[DFT-PBEsol] HgPb2Sn in Cm, (010) surface, 5.1 Å film: surface energy = 0.4 J/m²
[DFT-PBEsol] Ge3Sn in P-3m1, (10-10) surface, 3.6 Å film, hydrogen-capped: surface energy relative to the bulk and H2 molecules = 0.308 J/m²
[DFT (r2SCAN)] HfZr7C2N6 in Pm: theoretical band gap = 0.0 eV
[DFT (r2SCAN)] ZnAl3C3 in R3m, (11-20) surface, 5.1 Å film: work function = 4.2 eV
[DFT-PBE] half-Heusler ZrNiSn in F-43m: volume = 19 Å³ per atom [observed: volume = 18.91 Å³/atom (diffraction)]
[DFT (LDA)] CeHgO3 in R32, No. 155, neutral missing mercury atom (VHg), 30-atom host supercell: mean outward shift of the defect site's first shell of neighbours = 0.207 Å, largest shift of a host atom = 0.264 Å
[DFT-PBEsol] cubic scandium(III) nitride, (0 0 1) face, 4.5 Å thick layer: surface energy = 1.3 J/m²
[DFT-PBEsol] HfZrAs2 in P-6m2, No. 187, arsenic-site antimony (SbAs) (next to 3 Hf and 3 Zr), doped with 6.25% antimony: density of states within about 0.4 eV of the Fermi level = 0.357 states/eV per atom
[DFT-PBEsol] NaLiTaNbO6 in R3: hole mass (harmonic mean over directions) = 2.608 m_e, energy of mixing from Li2TaNbO6 and Na2TaNbO6 in the R3 structure = 17.36 meV/atom
[DFT (r2SCAN)] MoPBr, neutral phosphorus-on-bromine antisite (PBr) in a sheet, vs. pure elements, 36 atoms/cell: formation energy = 0.1 eV
[PBE0@PBE] In2TeSe, nanosheet (remark: doubtful): ionization potential = 6.3 eV
[PET-OMat-S (machine-learned potential)] GeSi4C in Imm2, No. 44: volume = 17 Å³ per atom
[PBE+D3(BJ)] NbOBrI in C2, No. 5, nanosheet, 1 ML: ionization potential = 5.5 eV
[DFT (LDA)] WIrO4 in P2_1/c, No. 14, (0 0 1) face, 7.8 Å thick layer: work function = 5.7 eV
[HSE06@PBE] beta-trisilicon tetranitride, (0001) face, 4.4 Å thick layer: theoretical smallest direct gap = 2.753 eV [observed: bulk Si3N4 (Fd-3m): band gap = 5.05 eV]
[rev-vdW-DF2] brucite-type H2NiO2, nanosheet, thickness of 3 layers: electron affinity = 1.7 eV
[rev-vdW-DF2] TlAlBr4 in C2/m, No. 12: volume = 30 Å³ per atom
[hybrid DFT (HSE06)] Sc5Al3N8 in P-6m2, No. 187, nitrogen-site carbon (CN) (site 1 of 5), doped with 12.5% carbon (remark: doubtful): theoretical widest gap near the Fermi level = 0.935 eV
[DFT (r2SCAN)] PbSnSTe in Pmmn, No. 59, (1 0 0) face, 6.5 Å thick layer: theoretical band gap = 0.0 eV
[DFT-PBE] InAlN2 in Pmn2_1, No. 31: theoretical band gap = 1.0 eV [observed: Al0.5In0.5N (alloy, wurtzite, P63mc): optical gap = 2.56 eV (film, sputtered on sapphire, degenerate n-type 10^20-10^21 cm-3, Burstein-Moss shifted)]
[PET-MAD-S 1.6 (machine-learned potential)] Zn4Te2SeS in P-42m, neutral S-on-Se antisite, 32-atom cell, from the pure elements: formation energy = -0.1 eV
[optB86b-vdW] SnGeSe4 in P2/m, No. 10, nanosheet, thickness of 2 layers: work function = 5.8 eV
[PET-OMat-S (machine-learned potential)] Ti2CrN3 in I4/mmm, No. 139, (1 1 0) face, 4.2 Å thick layer: surface energy = 1.1 J/m²
[PBEsol+D3] Al2In2AsSb3 in Amm2, No. 38 (remark: doubtful: it includes the strain energy of another functional's geometry): formation energy = -0.1 eV per atom
[PET-OMAD-S (machine-learned potential)] CaHgP in P-62m, No. 189: volume = 22 Å³ per atom
[DFT-PBEsol] monoclinic disilver telluride, (0 1 0) face, 4.4 Å thick layer: surface energy = 0.4 J/m²
[PBE+D3(BJ)] WMoS2Se2 in P3m1, No. 156, selenium-site bismuth (BiSe) (site 1 of 4), site fraction 1/12: theoretical widest gap near the Fermi level = 0.418 eV, theoretical gap between filled and empty levels = 0.000 eV [observed: WMoS2Se2 (alloy, P63/mmc): optical gap = 1.74 eV (nanostructure, UV-Vis absorbance)]
[PET-OMat-S (machine-learned potential)] SiGe in P3m1, Sb substituting for Si (site 3 of 6), 1 in 18: substitution energy = 0.8 eV
[HSE03] MoS2 (molybdenum(IV) sulfide), sulfur-site antimony (SbS) in a sheet, doped with 12.5% antimony (remark: doubtful): work function = 5.3 eV
[DFT-PBE] TiPtSi2 in Pmn2_1, No. 31, (1 0 0) face, 3.6 Å thick layer: mean distance to the nearest neighbour = 2.404 Å, distance between the film's outermost nuclei = 1.898 Å, shortest distance between two atoms = 2.363 Å
[DFT-PBEsol] GaAlNP in P3m1, Pb substituting for Ga (next to 4 N), 12.5% Pb (remark: doubtful: the moment doesn't fit the electron count, so bands are partly filled on this k-mesh): net spin moment of the cell = 0.572 μB, largest spin moment on one atom = 0.085 μB
[DFT (LDA)] Ga2Te5 (digallium pentatelluride) in I4/m, No. 87, (1 0 0) face, 3.9 Å thick layer: work function = 5.8 eV